| formula | space group | case | theory | remark | result | measured |
|---|---|---|---|---|---|---|
| tetragonal RuTi4Al5 | #123 | - | DFT (PBEsol) | - | formation enthalpy -0.44 eV/atom | - |
| hexagonal Sc3RuCoGa4 | #174 | (0001)-plane biaxial strain: -2.4%, cell clamped out of plane | DFT (r2SCAN) | - | DOS within ~0.2 eV of E_F 0.528 states/eV per atom; strain energy 18.59 meV atom⁻¹; avg. in-plane stress (+ = tension) -7.717 GPa | - |
| CoInAlSe4 | I-4 | - | DFT (PBEsol) | - | theoretical band gap 0.36 eV | - |
| HgMg4SSe4 | R3m | - | DFT (PBEsol) | - | formation enthalpy -1.04 eV/atom | - |
| Y2Mo2O7 | Fd-3m | - | DFT (r2SCAN) | - | cell volume per atom 12.3 Å^3/atom | volume 12.17 Å³/atom (diffraction) |
| wurtzite BP | P63mc | - | DFT (LDA) | - | theoretical smallest direct gap 2.728 eV | BP (F-43m): smallest direct gap 4.25 eV (film, photo- and electroreflectance) |
| tetragonal Cr8Ni | #139 | - | PET-OMat-S (machine-learned potential) | without LO-TO splitting | highest Γ-point phonon frequency 325 cm⁻¹ | - |
| cubic CeGa | #221 | - | r²SCAN+SOC | - | DOS within ~0.2 eV of E_F 0.673 states/eV per atom; highest spin magnetic moment among all atomic sites 0.789 μ_B; largest orbital moment magnitude on any atom 0.171 μ_B | - |